Simulation summary

Task: estimate the DFT (PBEsol) result for BaSrZnAl [R3m].
Answer: E$_{form}$ -0.15 eV atom⁻¹

Task: estimate the MACE-MPA-0 (machine-learned potential) result for Rb$_6$Cl$_2$IBr$_3$ [C2].
Answer: E$_{form}$ -1.89 eV atom⁻¹

Task: estimate the optB88-vdW result for InGa$_3$P$_2$As$_2$ [P3m1] (at 1 gigapascals).
Answer: calculated E$_g$^dir 0.202 eV

Task: estimate the rVV10 result for SnPt3S8 [P-3m1].
Answer: bulk elastic modulus 49 GPa

Task: estimate the DFT (PBEsol) result for L12 Pt$_3$Ti.
Answer: cell volume per atom 14.8 Å³ per atom
In experiments on Pt3Ti (Pm-3m), the volume is 14.80 Å³/atom (diffraction).

Task: estimate the DFT (PBEsol) result for NbTa$_2$W$_3$ [P2/m].
Answer: lowest zone-center optical phonon frequency (negative if imaginary) 99.56 cm-1, λ 0.400 and electron mean free path at 300 K 11.68 nm

Task: estimate the PET-OMat-S (machine-learned potential) result for Ag2BeS4Ti [No. 121] (uniaxial strain ε = -1% along [100]) (remark: without LO-TO splitting).
Answer: highest-frequency Γ mode without LO–TO splitting 468 cm-1

Task: estimate the r²SCAN+D3(BJ)-ATM result for VWO$_5$ [P4/n].
Answer: cell volume per atom 13.2 Å³ per atom

Task: estimate the r²SCAN+D3(BJ)-ATM result for rubidium hexachlorozirconate (Rb$_2$ZrCl$_6$) [R$\bar{3}$] (under biaxial strain of +1.2% in the (11$\bar{2}$0) plane).
Answer: cell volume per atom 29.2 Å³ per atom
In experiments on unstrained Rb2ZrCl6 (Fm-3m), the volume is 29.29 Å³/atom (diffraction).

Q: What does LDA (VWN) give for Hf2Ta2C3N [Pmmm]?
A: The electronic density of states near the Fermi level (within about 0.2 eV) is 0.231 states/eV per atom.

Task: estimate the HSE06 hybrid DFT result for Ag$_2$Ni$_2$AsP [P4mm] (cell parameters taken from Rh$_2$Ni$_2$AsP).
Answer: electronic density of states near the Fermi level (within about 0.2 eV) 0.442 states/eV per atom

Task: estimate the DFT (PBEsol) result for TiNiCuAl [F-43m].
Answer: electronic density of states near the Fermi level (within about 0.2 eV) 0.511 states/eV per atom, mean carrier speed at the Fermi energy 3.154 10⁵ m/s, isotropic shear modulus μ (Hill approximation) 67.91 GPa, E$_{VRH}$ 179.2 GPa, elastic stiffness c11 209.9 GPa and elastic stiffness c12 143.3 GPa

Q: What does DFT-LDA give for ScPdAuZn [F-43m]?
A: The calculated energy band gap is 0.00 eV.

Task: estimate the DFT (PBEsol) result for Na$_2$Li [Cmcm].
Answer: mass density 0.949 g/cc, mean nearest-neighbour distance 3.358 Å, unit-cell edge length a 10.67 Å, unit-cell edge length b 6.045 Å, c-axis length 5.746 Å and average bond length from Na to its 12 closest atoms 3.535 Å

Task: estimate the PET-OMat-S (machine-learned potential) result for HfFe$_5$ [F$\bar{4}$3m] (+1.2% uniaxial deformation along [110]).
Answer: strain energy E$_s$ 1.048 meV/atom and applied uniaxial stress (σ > 0 for tension) 2.160 GPa

Task: estimate the r2SCAN meta-GGA result for Ba2LaNbO6 [C2/m] (-2% uniaxial strain along [100]).
Answer: cell volume per atom 16.1 Å³ per atom
In the lab, unstrained Ba2LaNbO6 (C2/m) shows a volume of 16.10 Å³/atom (diffraction).